Computed values

MoS2 (molybdenum sulfide), 2D sheet, +2.4% equibiaxial in-plane strain by WC => electron affinity 4.59 eV
InAlN2 (Pmc21) by GGA-PBE => volume 13.1 Å³ per atom
ordered Si0.5Sn0.5 (C222, No. 21) by DFT-LDA => volume 20.6 Å³ per atom
Ruddlesden-Popper Ba2SnO4, biaxially strained by +3% in the (110) plane by BLYP => volume 18.6 Å³ per atom [measured: unstrained Ba2SnO4 (I4/mmm): volume = 16.17 Å³/atom (diffraction)]
YNbO4 (yttrium niobium oxide) (P-4m2, No. 115) by GGA-PBE => lowest optical phonon at the zone centre (negative if imaginary) -202.2 cm⁻¹
rock-salt LaP, biaxially strained by +1.2% in the (001) plane by GGA-PBEsol => lowest optical phonon at the zone centre (negative if imaginary) 152.0 cm⁻¹
PtCoO2 delafossite, biaxially strained by -0.75% in the (0001) plane by PET-MAD-S 1.6 (machine-learned potential) => volume 10.1 Å³ per atom
Ba2Bi2O5 (barium bismuth oxide) (P21/c, No. 14) by HSE06@PBE => calculated band gap 2.97 eV
HFeO2 (Pmn21, No. 31) by MACE-MPA-0 (machine-learned potential) => volume 8.8 Å³ per atom [measured: HFeO2 (Cmc21): volume = 9.32 Å³/atom (diffraction)]
tetragonal Ru2Si3 (P-4c2), +1.5% biaxial strain in the (001) plane by GGA-PBEsol => lattice constant a 5.633 Å, lattice constant c 8.741 Å, density 6.858 g/cm³, mean distance to the nearest neighbour 2.335 Å, shortest distance from Si to its first shell of neighbours 2.311 Å, longest distance from Si to its first shell of neighbours 2.441 Å [measured: unstrained Ru2Si3 (tetragonal, P-4c2): density = 6.96 g/cm³ (300 K); unstrained Ru2Si3 (P-4c2): a = 5.526, c = 8.823 Å (diffraction)]
YSc6AlN8 (Pmm2), +4.5% shear strain between [001] and [100] by MACE-MPA-0 (machine-learned potential) => energy relative to the unstrained cell 8.622 meV/atom, shear stress 5.345 GPa
wurtzite AlSb by GGA-PBEsol => lowest optical phonon at the zone centre (negative if imaginary) 44.53 cm⁻¹
ordered InAs0.75P0.25 (P-43m, No. 215) by GFN1-xTB (tight binding) => bulk modulus 56 GPa
intermetallic W7Nb (P-4m2, No. 115) by rVV10 (remark: doubtful) => density of states within about 0.2 eV of the Fermi level 0.474 states/eV per atom
GeBi2Te4, sheet by HSE06@PBE => calculated smallest direct gap 1.559 eV
GaP (gallium phosphide) (R-3m, No. 166), +1.5% biaxial strain in (0001), no Poisson relaxation by GGA-PBEsol (remark: without LO-TO splitting) => top optical phonon 449 cm⁻¹ [measured: unstrained GaP (zincblende, F-43m): highest zone-centre phonon = 365 cm⁻¹ (quoted experimental phonon frequency)]
ordered Sc0.5Ga0.5N (P3m1, No. 156) by DFT-LDA => hole mass (harmonic mean over directions) 2.213 m_e
PdPtCo2O4 (palladium platinum cobalt oxide) (C2/m, No. 12) by GGA-PBE => density of states within about 0.2 eV of the Fermi level 0.212 states/eV per atom
cubic BP, +2.25% biaxial strain in (001), no Poisson relaxation by r2SCAN+D3(BJ)-ATM => energy relative to the unstrained cell 15.44 meV/atom, mean in-plane stress, positive in tension 9.075 GPa
HfNb4C2N3 (R3m, No. 160), biaxially strained by -0.8% in the (0001) plane by PET-OMat-S (machine-learned potential) => volume 11.3 Å³ per atom
CuCoNi2 (R-3m) by GGA-PBEsol => volume 10.6 Å³ per atom
PtPd3Ge4 (platinum palladium germanide) (Pm, No. 6), biaxially strained by -3% in the (001) plane by MACE-MPA-0 (machine-learned potential) => energy relative to the unstrained cell 15.28 meV/atom, mean in-plane stress, positive in tension -5.034 GPa
PbSnS2 (lead tin sulfide) (R-3m, No. 166) by DFT-LDA => volume 23.8 Å³ per atom
NaSbSTe (Pmm2, No. 25), at 6 GPa by r2SCAN+D3(BJ)-ATM (remark: doubtful) => density of states within about 0.4 eV of the Fermi level 0.175 states/eV per atom